Computed values

Q: What does r2SCAN+D3(BJ) give for a free-standing 2D crystal of 1T-HfS$_{2}$ (thickness of 3 layers)?
A: The EA is 5.1 eV.

Task: estimate the DFT (PBE) result for a neutral scandium antisite on the yttrium site (Sc$_{\mathrm{Y}}$) in YSc$_{2}$InN$_{4}$ in R3m, no. 160 (vs. pure elements, 32 atoms/cell).
Answer: formation energy E$_{f}$ -0.4 eV

Task: estimate the DFT-LDA result for the (10-10) facet of VMoN$_{2}$ in P6$_{3}$/mmc, no. 194 (thickness t = 12.1 Å).
Answer: density of states N(E) averaged over approximately E$_{F}$ ± 0.2 eV 0.476 states/eV per atom

Task: estimate the DFT-LDA result for NbSn$_{2}$Se$_{6}$ in C2/m, no. 12.
Answer: density of states N(E) averaged over approximately E$_{F}$ ± 0.2 eV 0.279 states/eV per atom

Q: What does PBE+D3(BJ) give for NbSSe in R3m, no. 160?
A: The heat of formation is -1.0 eV/atom.

Task: estimate the DFT-LDA result for the (1 0 0) facet of BaNi$_{2}$P$_{2}$ in I4/mmm, no. 139 (thickness t = 5.9 Å).
Answer: density of states N(E) averaged over approximately E$_{F}$ ± 0.2 eV 0.639 states/eV per atom

Task: estimate the DFT (PBE) result for Li$_{2}$BaSrB$_{6}$S$_{12}$ in P1, no. 1.
Answer: average volume per atom 23 Å^3/atom

Q: What does DFT (PBEsol) give for sodium at the silver position (Na$_{\mathrm{Ag}}$) (3-fold site) in Ag$_{5}$Pb$_{2}$O$_{6}$ in P-31m, no. 162 (1 out of 10)?
A: The energy of substitution is -2.3 eV.

Task: estimate the DFT (PBE) result for Si7C2Ge5 in R3m.
Answer: unit-cell parameter a 3.738 Å and c-axis length 64.60 Å

Q: What does PET-MAD-S 1.6+D3(BJ) (machine-learned potential) give for beta-V2O5 in P21/m?
A: The average volume per atom is 11 Å^3/atom.
When V2O5 (Pmmn) is measured, the volume is 12.91 Å³/atom (diffraction).

Q: What does DFT (PBEsol) give for Ti$_{2}$NbAl$_{3}$ in P-3m1, no. 164?
A: The average volume per atom is 16 Å^3/atom.

Task: estimate the DFT (PBEsol) result for the (0 1 0) facet of BaNCSCl in P2$_{1}$/m, no. 11 (thickness t = 9.1 Å).
Answer: EA 1.8 eV

Q: What does DFT (PBE) give for the (11-20) facet of In$_{3}$NAs$_{2}$ in P3m1, no. 156 (thickness t = 8.1 Å)?
A: The EA is 4.4 eV.

Q: What does BLYP give for the (100) surface of Li2Mg in Cmcm (12.2 Å film)?
A: The density of states N(E) averaged over approximately E$_{F}$ ± 0.4 eV is 0.531 states/eV per atom.

Task: estimate the DFT (r2SCAN) result for copper at the silver position (Cu$_{\mathrm{Ag}}$) in L12 Ag$_{3}$In (1 out of 24) (remark: doubtful).
Answer: density of states N(E) averaged over approximately E$_{F}$ ± 0.4 eV 0.307 states/eV per atom

Q: What does SevenNet-0 (machine-learned potential) give for lead at the tin position (Pb$_{\mathrm{Sn}}$) (site 2 of 3) in SnSiC$_{2}$ in P3m1, no. 156 (1 out of 9)?
A: The energy of substitution is 2.0 eV.

Q: What does DFT (r2SCAN) give for antimony at the hafnium position (Sb$_{\mathrm{Hf}}$) in Hf$_{2}$Sn$_{2}$S$_{7}$Te in Cm, no. 8 (1 out of 4)?
A: The energy of substitution is 4.4 eV.

Q: What does MS2 give for lanthanum at the yttrium position (La$_{\mathrm{Y}}$) in YAlO$_{3}$ in Imma, no. 74 (1 out of 8) (remark: doubtful: it includes the strain energy of another functional's geometry)?
A: The energy of substitution is 0.2 eV.

Q: What does DFT (r2SCAN) give for the (11-20) surface of HgZnSeTe in P3m1 (8.5 Å film)?
A: The specific surface energy is 0.1 J/m^2.

Q: What does HSE06@PBE give for a free-standing 2D crystal of Sn$_{2}$Ge$_{2}$S$_{3}$Te in Pm, no. 6 (thickness of 2 layers)?
A: The calculated bandgap energy is 0.6 eV.

Task: estimate the DFT-LDA result for the (0 1 0) facet of WMo$_{4}$ in Fmmm, no. 69 (thickness t = 4.4 Å).
Answer: work function φ 4.7 eV

Q: What does HSE06@PBE give for InGaP2 in P3m1?
A: The calculated bandgap energy is 1.4 eV.
Experimentally, InGaP2 (phase not stated) has a band gap of 1.8 eV.

Task: estimate the DFT (PBE) result for phosphorus at the sulfur position (P$_{\mathrm{S}}$) in Cd$_{4}$Se$_{3}$S in P-43m, no. 215 (1 out of 4).
Answer: energy of substitution 2.1 eV

Q: What does DFT (PBEsol) give for RbSnCl$_{3}$ in P2$_{1}$/m, no. 11 (remark: doubtful)?
A: The harmonic average of the effective mass of holes over crystal directions is 0.947 m0.

Task: estimate the PBE+D3(BJ) result for a free-standing 2D crystal of 1T-TaS$_{2}$ (thickness of 3 layers).
Answer: ⟨d$_{NN}$⟩ 2.467 Å, height difference Δz between the highest and lowest atoms 14.68 Å and mean interlayer distance 5.792 Å

Q: What does PW91 give for rock-salt SrTe in Fm-3m, no. 225 (remark: doubtful: it includes the strain energy of another functional's geometry)?
A: The heat of formation is -1.8 eV/atom.

Task: estimate the DFT-LDA result for nitrogen at the oxygen position (N$_{\mathrm{O}}$) (site 2 of 4) in HfZrTi$_{2}$O$_{8}$ in Cmm2, no. 35 (1 out of 16).
Answer: unit-cell parameter a 6.603 Å, lattice parameter b 6.660 Å, c-axis length 6.153 Å, ⟨d$_{NN}$⟩ (dopant site, 3-fold coordination) 2.044 Å and relative change in volume per atom 0.854 %

Task: estimate the r2SCAN+rVV10 result for H$_{2}$CoO$_{2}$ in P-3m1, no. 164.
Answer: spin polarization around the Fermi energy -100 % and highest spin magnetic moment among all atomic sites 2.707 Bohr magnetons

Q: What does WC give for W$_{2}$MoSi$_{6}$ in Fmmm, no. 69 (remark: doubtful: it includes the strain energy of another functional's geometry)?
A: The heat of formation is -0.5 eV/atom.

Q: What does DFT (r2SCAN) give for zeta′-Ag$_{2}$Ga?
A: The density of states N(E) averaged over approximately E$_{F}$ ± 0.4 eV is 0.295 states/eV per atom.

Q: What does WC give for the (1 1 0) facet of rock-salt TiN (thickness t = 10.5 Å)?
A: The density of states N(E) averaged over approximately E$_{F}$ ± 0.2 eV is 0.454 states/eV per atom.

Q: What does SevenNet-0 (machine-learned potential) give for CoCuAl2 in P4/mmm?
A: The second-order elastic constant C$_{44}$ is 38.36 GPa.